PET-OMat-S (machine-learned potential) run on SrCr2As2 (I4/mmm), +1.2% uniaxial strain parallel to [001] (remark: doubtful: it relaxed to a cell whose proportions differ from the given one's by over 8%) finished: V/N = 20.5 Å³/atom
DFT-PBEsol run on GaAl2N3 (P3m1), on the lattice of ScAl2N3 finished: nearest-neighbor distance averaged over all atoms = 1.957 Å, average nearest-neighbor distance at the 4-coordinate Ga site = 1.991 Å
PET-OMAD-S (machine-learned potential) run on W6ZnSiTe6 (P-6) (remark: without LO-TO splitting) finished: highest-frequency Γ mode without LO–TO splitting = 209 cm^-1
DFT-PBEsol run on Ti3C2Si (P63/mmc) finished: V/N = 11.7 Å³/atom; vs expt.: volume 11.96 Å³/atom (diffraction)
SevenNet-0 (machine-learned potential) run on ScCu2AlO4 (P312) (remark: without LO-TO splitting) finished: highest-frequency Γ mode without LO–TO splitting = 717 cm^-1
DFT-PBE run on Y2Fe14Ga3C2 (C2/m) finished: E_f = -0.15 eV atom⁻¹
DFT-PBEsol run on CuPt-ordered InGaSb2, (11-20)-plane biaxial strain: +1% finished: density of states within about 0.2 eV of the Fermi energy = 0.029 states/eV per atom, total energy per atom referenced to zero strain = 1.799 meV/atom, average in-plane stress (σxx + σyy)/2 (tensile > 0) = 0.908 GPa
GW (G0W0@PBE) run on cubic SrTiO3 (Pm-3m), +2% uniaxial strain along [110] finished: computed energy band gap = 3.22 eV; vs expt.: unstrained SrTiO3 (perovskite, Pm-3m): band gap 3.25 eV (ellipsometry)